Computed values

Formula, Symmetry, Case, Theory, Remark, Result, measured
indium scandium oxide (InScO3), No. 194, -, DFT-LDA, doubtful, harmonic mean of the directional hole effective masses 0.696 mₑ, -
Hf2Zr4C3N3, No. 12, "biaxial ε_∥ = +2.4%, (100) plane", GGA-PBE, -, theoretical VBM–CBM gap 0.00 eV, -
gold tin sulfide (Au2SnS3), No. 9, -, PET-OMat-S (machine-learned potential), -, ΔE_f -0.23 eV/atom, -
barium strontium nickel fluoride (Ba2Sr2Ni3F14), No. 189, -, PBE+U, -, net spin moment 0.10 μ_B/atom, -
cadmium zinc telluride (Cd3ZnTe4), No. 215, -, GGA-PBE, doubtful, average high-frequency dielectric constant 9.793; zero-frequency electronic refractive index (directional average) 3.129, -
Pb2CGe, No. 156, -, r²SCAN, doubtful: it includes the strain energy of another functional's geometry, ΔE_f 0.74 eV/atom, -
AlGa3P4, P-43m, -3% biaxial strain in the (001) plane, HSE06@PBE, -, theoretical smallest direct gap 1.993 eV, -
Li2TaPO6, No. 83, 2 GPa, GGA-PBE, -, relative volume variation -1.070 %, -
T-phase AgNbO3, -, "biaxial ε_∥ = +2%, (001) plane", GGA-PBEsol, -, lattice constant a 5.605 Å; lattice constant c 3.916 Å; D_calc 6.716 g cm⁻³; mean NN distance 2.096 Å; shortest O–neighbor distance in the first coordination shell 1.958 Å; maximum first-shell O–neighbour separation r_max 2.018 Å, "unstrained AgNbO3 (perovskite type): density = 6.782 g/cm³ (X-ray cell volume); unstrained AgNbO3 (tetragonal P4/mbm): a = 5.582, c = 3.959 Å (733 K)"
iridium tungsten oxide (IrWO5), No. 38, "biaxial ε_∥ = -0.8%, (001) plane", MACE-MPA-0 (machine-learned potential), -, V/N 13.5 Å³ per atom, -
Ba2TiRuO6, Pmm2, +1.5% shear strain between [010] and [100], GGA-PBEsol, -, net spin moment 0.03 μ_B/atom, -
Pd2Se3S, Pc, at 1 GPa, rev-vdW-DF2, -, density of states within about 0.4 eV of the Fermi energy 0.310 states/eV per atom, -
CaCuOTe, No. 47, -, SevenNet-l3i5 (machine-learned potential), without LO-TO splitting, ω_max(Γ) 520 1/cm, -
CdAl2HfO6, P-3m1, +3% biaxial strain in the (0001) plane, PET-MAD-S 1.6 (machine-learned potential), -, V/N 11.6 Å³ per atom, -
ThAu, Cmcm, -, r2SCAN+D4, -, theoretical VBM–CBM gap 0.00 eV, -
hexagonal-diamond Ge, No. 194, +1.6% [11-20] uniaxial strain, GGA-PBEsol, -, lattice constant c 6.591 Å; D_calc 5.200 g cm⁻³; mean NN distance 2.461 Å; shortest Ge–neighbor distance in the first coordination shell 2.461 Å; maximum first-shell Ge–neighbour separation r_max 2.475 Å; mean transverse strain ε_trans -0.278 %, "Ge (P63/mmc): a = 3.986, c = 6.577 Å (nanostructure, synchrotron X-ray diffraction); unstrained Ge (diamond, Fd-3m): density = 5.32 g/cm³ (298 K)"